crystal & space group & theory & remark & mean atomic volume [Å³/atom] & experiment \\
\hline
Br2 H1 K1 & No. 194 & HSE06 & - & 37.4 & - \\
HgZnTe2 & Pna21 & r2SCAN+rVV10 & - & 31.2 & - \\
Cd4 Mg2 S4 Se1 Te1 & No. 8 & PBE0-1/3 & - & 26.4 & - \\
Hf2 Se6 V1 & No. 148 & rev-vdW-DF2 & - & 23.1 & - \\
Co1 Ta1 V1 & No. 46 & PBEsol & - & 13.7 & - \\
TiCu2Ag2Al & Amm2 & PBEsol & - & 14.4 & - \\
CeSF & P4/nmm & MACE-MPA-0 (machine-learned potential) & - & 18.3 & volume = 18.45 Å³/atom (diffraction) \\
Ba3 F12 Mg2 Pb1 & No. 38 & r2SCAN & - & 14.5 & - \\
As1 Sc1 Te1 Y1 & No. 8 & PBEsol & - & 24.0 & - \\
Cu2 Hf1 Sc3 & No. 123 & PBEsol & - & 18.4 & - \\
O14 Pb1 Sr1 Ti6 & No. 6 & r2SCAN & - & 12.2 & - \\
CsRbIn2O2 & Cm & HSE06 & - & 27.0 & - \\
Cu4 Ni1 Pd1 & No. 123 & r2SCAN & - & 11.9 & - \\
Co1 Hf1 Nb1 Si2 & No. 12 & MACE-MPA-0 (machine-learned potential) & - & 14.9 & - \\
As1 Bi1 Cu6 S8 & No. 216 & PET-MAD-S 1.6 (machine-learned potential) & - & 19.3 & - \\
epsilon-Au3In & - & PET-OMat-S (machine-learned potential) & - & 18.9 & volume = 17.98 Å³/atom (diffraction) \\
Mo1 Pd1 Se4 & No. 14 & SevenNet-l3i5 (machine-learned potential) & - & 20.3 & - \\
Si1 Zr2 & No. 139 & r2SCAN+rVV10 & - & 19.4 & Si1 Zr2 (I4/mcm): volume = 19.39 Å³/atom (diffraction) \\
Al2 Ga1 N3 & No. 71 & PBEsol & - & 8.7 & - \\
Br2 Cr1 & No. 136 & r2SCAN & - & 28.3 & - \\
Al5 Ti2 & No. 12 & EAM (force field) & - & 16.4 & - \\
DyAlO3 & Pnma & PBEsol & - & 10.1 & - \\
Zr4TiMn7V4 & I4mm & MACE-MPA-0 (machine-learned potential) & - & 14.4 & - \\
Ag2 Ca1 N2 Rh2 Sr3 & No. 69 & PBEsol & - & 20.8 & - \\
Ti2Pt12ZnGa & I4/mmm & PBEsol & - & 14.7 & - \\
Ba1 F6 Ni1 & No. 166 & r2SCAN & - & 13.5 & - \\
Mo5 V4 & No. 12 & vdW-DF2 & - & 15.5 & - \\
Cu1 Ge1 In1 Se4 & No. 5 & HSE06 & - & 26.0 & - \\
Al1 Ga2 P3 Si3 & No. 8 & PET-OMat-S (machine-learned potential) & - & 20.8 & - \\
Ce1 Se3 Yb1 & No. 63 & PBEsol & - & 25.2 & volume = 25.98 Å³/atom (diffraction) \\
Au1 Ni2 Zr2 & No. 127 & EAM (force field) & doubtful: it relaxed to a cell whose proportions differ from the given one's by over 8% & 16.9 & - \\
L12 Fe3Al & No. 221 & SevenNet-l3i5 (machine-learned potential) & - & 12.1 & - \\